Formula & Space group & System & Method & Remark & Result & experiment \\
\hline
La3Ga2 & I4/mmm & - & r2SCAN & - & D(E) averaged from about 0.2 eV below to about 0.2 eV above EF 1.080 states/eV per atom & - \\
TiHfIr2 & P4/mmm & - & MS1 & - & cell volume per atom 16 Å³/atom & - \\
LiRhGa2 & Fm-3m & - & PBEsol & - & D(E) averaged from about 0.2 eV below to about 0.2 eV above EF 0.374 states/eV per atom; Fermi velocity averaged over the Fermi surface 8.361 10⁵ m/s; isotropically averaged Drude plasma energy 7.418 eV; ρ0λ averaged over transport directions 8.018 10⁻¹⁶ Ω m² & - \\
Ba2Mg2TeSe3 & Pm & - & r2SCAN & - & static relative permittivity 17 & - \\
Ca3In2Ge & Cmmm & - & LDA & doubtful & D(E) averaged from about 0.2 eV below to about 0.2 eV above EF 0.290 states/eV per atom & - \\
Cu4SnPbSe6 & Cm & - & r2SCAN & - & ρ_calc 6.119 g/cm^3; mean nearest-neighbour distance 2.439 Å; lattice parameter a 7.001 Å; lattice constant b 12.29 Å; cell parameter along the c axis 6.995 Å; lattice angle β of the conventional cell 108.0 deg & - \\
Ti2Rh3Au & P2/m & - & r2SCAN & - & lattice parameter a 3.762 Å; lattice constant b 3.833 Å; cell parameter along the c axis 6.421 Å; ρ_calc 11.28 g/cm^3; mean nearest-neighbour distance 2.687 Å; average nearest-neighbor distance around Rh (CN = 12) 2.757 Å & - \\
CaLuSeS & R3m & - & TM & doubtful: the cell isn't fully relaxed & formation energy -2.0 eV/atom & - \\
BeMn3S4 & Cm & - & HSEsol & - & magnetic moment 0.0 Bohr magnetons per atom & - \\
Sr3CaMg2 & P4/mmm & - & PET-OMAD-S (machine-learned potential) & - & lowest optical phonon frequency at Γ (imaginary shown as negative) 54.31 1/cm & - \\
MgHf3C & Pm-3m & - & HSE06 & - & D(E) averaged from about 0.2 eV below to about 0.2 eV above EF 0.341 states/eV per atom & - \\
In3GaP3Sb & R3m & - & r2SCAN-L & doubtful: it includes the strain energy of another functional's geometry & formation energy -0.3 eV/atom & - \\
Ti2PtIn & P4/mmm & - & AM05 & - & D(E) averaged from about 0.2 eV below to about 0.2 eV above EF 1.115 states/eV per atom; Fermi velocity averaged over the Fermi surface 3.420 10⁵ m/s & - \\
SnSiO4 & I4_1/a & - & mBEEF & - & cell volume per atom 10 Å³/atom & - \\
WRu & P-1 & - & r2SCAN & - & ρ(300 K) 20 μΩ·cm & - \\
MgTaPt6 & Cmmm & - & vdW-DF2 & - & formation energy -0.6 eV/atom & - \\
Ba2AuO2F & R-3m & - & HSE06 & without LO-TO splitting & maximum zone-center phonon frequency (no LO-TO splitting) 595 1/cm & - \\
Na5LiO6 & R32 & - & r2SCAN+D3(BJ)-ATM & - & mean high-frequency relative permittivity 2.475; polarization-averaged long-wavelength refractive index 1.573; Δn (ne − no) 0.197 & - \\
Co4MnFe3 & Im-3m & - & HSE06 & - & calculated VBM–CBM gap 0.0 eV & - \\
SrAgNiZn & R3m & - & LDA & - & calculated VBM–CBM gap 0.0 eV & - \\
nine-layer rhombohedral barium ruthenate & - & under uniaxial strain of -1.6% in the [0001] direction & PBEsol & - & cell volume per atom 13 Å³/atom & unstrained BaRuO3 (R-3m): volume 13.78 Å³/atom (diffraction) \\
nickel diarsenide & C2/c & - & M06 & - & calculated VBM–CBM gap 1.8 eV & NiAs2 (β, rammelsbergite, marcasite type, Pnnm): band gap 0.05 eV (ceramic, approximate thermal gap from 400-500 K data, sintered sample, resistivity versus temperature) \\
ZnCd3Te4 & R3m & - & revTPSS & - & average electron effective mass 0.08 m_e & - \\
Ti2FeIr2PdAl2 & P-4m2 & - & PBEsol & - & D(E) averaged from about 0.2 eV below to about 0.2 eV above EF 0.470 states/eV per atom; spin polarization around the Fermi energy 31.10 %; maximum spin magnetic moment on a single atom 0.716 μB & - \\